Crystal  Symmetry  observed  Functional  Result
chromous fluoride (CrF2)  C2/c  CrF2 (monoclinic, P21/c): density = 3.79 g/cm³  r²SCAN+U  density 3.58 g/cm³; energy above competing phases 77 meV/atom
KLaO2  Fd-3m  KLaO2 (R-3m): volume = 18.49 Å³/atom (diffraction)  r²SCAN  volume 18.4 Å³/atom